First-principles data

Formula	Space group	System	Theory	Calculated band gap [eV]	experiment
GaYH6	R-3m	-	HISS	0.00	-
CaMnSi2O6	R-3	-3% uniaxial strain along [11-20]	HSE06	3.30	-
LiLa2AuO2Se2	P-4m2	+0.8% biaxial strain in the (001) plane	TM	1.41	-
Hg4CdMgTe6	P3m1	under biaxial strain of +1% in the (0001) plane	MS2	0.00	-
ZnLuLi	P-62m	-	WC	0.00	-
Zr2V2CN3	Pm	-	HSE06	0.00	-
Cu2O	Fm-3m	-	HSE06	0.00	Cu2O (phase not stated): band gap 2.0 eV (direct, approximate value)
AlCuCaBa	R3m	-	HSE06	0.00	-
Ga5As4Sb	R3m	3 GPa	PBEsol	0.00	-
Hf2CS	R3m	-	r2SCAN+SOC	0.00	-
α-dilithium oxide	-	under biaxial strain of +1.6% in the (110) plane	PBEsol	4.78	unstrained Li2O (Fm-3m): band gap 8.0 eV
CoMnTiHf	P4mm	-	HSE03	0.00	-
AgYLaSr	P4mm	-	WC	0.00	-
CdMg7O8	Cmmm	-	HSE06	4.30	-
Cd5HgTe6	P31m	-	r²SCAN	0.89	-
K2BaMgP2	P-4m2	-	GW (G₀W₀@HSE06)	1.17	-
Zn2BeMgTe4	R3m	-	HISS	3.03	-
Na4OCl2	I4/mmm	-	PBEsol	2.10	-
AlCdCl4	P-1	-	HSE06+D3(BJ)	3.83	-
potassium lanthanum sulfide	R-3m	+3% [1-100] uniaxial strain, lateral dimensions fixed	revTPSS	2.76	KLaS2 (R-3m): optical gap 3.82 eV (at room temperature, from the photoluminescence excitation spectrum, on a lightly Eu-doped single crystal)
lutetium(III) fluoride	Pm-3m	starting from the Pm-3m structure	r²SCAN	6.65	-
α-copper indium selenide	-	1 GPa	LDA	0.00	CuInSe2 (chalcopyrite, I-42d): band gap 1.05 eV (p-type)
Ga3Al2N5	Imm2	-	HSE06	3.77	Al0.4Ga0.6N (alloy, wurtzite, P63mc): band gap 4.22 eV (film, 295 K, optical transmission)
AuK5Cl4	C2/m	-	LDA	3.29	-